Simulation summary

r2SCAN+D3 predicts that CaGa₂Se₄ [No. 9] has a mean atomic volume of 25 Å³/atom. In the lab, CaGa2Se4 (Fddd) shows a volume of 25.00 Å³/atom (diffraction).
r2SCAN+rVV10 gives MnSe [No. 186] a mean atomic volume of 25 Å³/atom. As measured, MnSe (P63mc) has a volume of 24.70 Å³/atom (diffraction).
r²SCAN gives F₆LiMg₂Na [No. 146] a mean atomic volume of 11 Å³/atom.
r²SCAN gives Ge₂LaRh₃ [No. 191] (no spin) a mean atomic volume of 17 Å³/atom.
r²SCAN predicts that Ca₃Fe₄LaO₁₂ [No. 8] has a mean atomic volume of 11 Å³/atom.
HSEsol gives Na₂PdS₂ [No. 36] a mean atomic volume of 20 Å³/atom.
r²SCAN predicts that LaO₃Y [No. 11] has a mean atomic volume of 15 Å³/atom.
r2SCAN+rVV10 predicts that Cl₂H₆N₂Ni [No. 8] has a mean atomic volume of 11 Å³/atom.
r2SCAN+rVV10 gives Cs₂I₆Tc [No. 225] a mean atomic volume of 41 Å³/atom.
r2SCAN+rVV10 predicts that Li₂PdSb₂ [No. 14] has a mean atomic volume of 21 Å³/atom.
r²SCAN gives Pt₈Rh₈Sc₆Si₇ [No. 225] a mean atomic volume of 15 Å³/atom.
PBE gives CMo₂N₂Ta₃ [No. 139] a mean atomic volume of 12 Å³/atom.
PBE predicts that SbY₃ [No. 194] has a mean atomic volume of 28 Å³/atom.
r²SCAN gives Ti3Co2PdSb3 [Imm2] a mean atomic volume of 18 Å³/atom.
PBE predicts that F₂LiTl [No. 15] has a mean atomic volume of 16 Å³/atom.
HSEsol gives O₆P₂Pb [No. 162] a mean atomic volume of 11 Å³/atom. When O6P2Pb (P21/c) is measured, the volume is 13.91 Å³/atom (diffraction).